Compound	Space group	Method	Remark	Result	experimental value
F2 Na5 O4 V1	#38	r²SCAN	-	V 3d electron count per atom (filled states) 3.0; barycentre of the filled part of the V 3d band referenced to the valence band edge Ev -2.57 eV; O 2p electron count per atom (filled states) 5.0; barycentre of the filled part of the O 2p band referenced to the valence band edge Ev -1.45 eV; F 2p electron count per atom (filled states) 5.8; barycentre of the filled part of the F 2p band referenced to the valence band edge Ev -2.23 eV	-
HfZr2NiIr2Al3	Amm2	r²SCAN	-	average volume per atom 16.7 Å³/atom	-
Si3 Ti5	#140	r²SCAN	-	average volume per atom 15.4 Å³/atom	Si3 Ti5 (P63/mcm): volume 15.57 Å³/atom (diffraction)
Ga2 Mg3 Y2	#12	r²SCAN	-	mean Y Bader volume 18.9 Å^3; mean Mg Bader volume 16.7 Å^3; mean Ga Bader volume 37.8 Å^3	-
BaMg11Al	C2/m	r²SCAN	-	ε2^inter(3 eV) 5.0; ε2^inter(5 eV) 1.2	-
Ba1 Be2 F8 Hg1	#12	r²SCAN	-	average volume per atom 14.3 Å³/atom	-
Cu1 Y1 Zn2	#63	r²SCAN	-	average volume per atom 17.2 Å³/atom	-
Ba1 K2 O7 Sb2	#139	r²SCAN	-	enthalpy of formation -1.97 eV per atom	-
S1 Sb1 Y3	#63	r2SCAN+rVV10	metallic, and in good metals electrons carry most of the heat	K/μ 1.86; longitudinal sound velocity vL 4.92 km s⁻¹; shear-wave speed cs 2.76 km s⁻¹; average speed of sound 3.07 km s⁻¹; θD 310 K; glass limit of κ_lat 0.67 W m⁻¹ K⁻¹	-
Ga1 Sc1 Te3	#62	r2SCAN+rVV10	-	average partial charge on scandium by Bader partitioning 1.69 e; average partial charge on gallium by Bader partitioning 0.65 e; average partial charge on tellurium by Bader partitioning -0.78 e	-
Ce1 K3 S8 U3	#166	r2SCAN+rVV10	-	U 5f electron count per atom (filled states) 3.0; EF-referenced center of mass of the occupied U 5f partial DOS -0.82 eV; S 3p electron count per atom (filled states) 4.7; EF-referenced center of mass of the occupied S 3p partial DOS -3.59 eV	-
K2Ag3F8	P4/mmm	r²SCAN	-	K 3p electron count per atom (filled states) 6.0; EF-referenced center of mass of the occupied K 3p partial DOS -11.98 eV; Ag 4d electron count per atom (filled states) 9.3; EF-referenced center of mass of the occupied Ag 4d partial DOS -3.04 eV; F 2p electron count per atom (filled states) 5.7; EF-referenced center of mass of the occupied F 2p partial DOS -3.73 eV	-
O5 P1 V1 Zn1	#15	r2SCAN+U	-	energy offset ΔE to the next same-spin valence band 0.00 eV	-
Au4 Ba1 Sn12	#204	r²SCAN	-	ε2^inter(0.5 eV) 62; ε2^inter(0.75 eV) 57; ε2^inter(1 eV) 45; ε2^inter(1.25 eV) 51; ε2^inter(1.5 eV) 52; ε2^inter(2 eV) 31	-
Br2 C1 Eu2 N2	#12	r²SCAN	-	μ_0M_s 1.04 T	-
Cl8 Pb2 U1	#12	r2SCAN+rVV10 shifted to the HSE06 gap	-	n∞ 1.88; ion-clamped dielectric constant 3.52; real refractive index (589 nm) 1.91; long-wavelength refractive-index anisotropy 0.081; birefringence Δn at 589 nm 0.089; constringence 32	-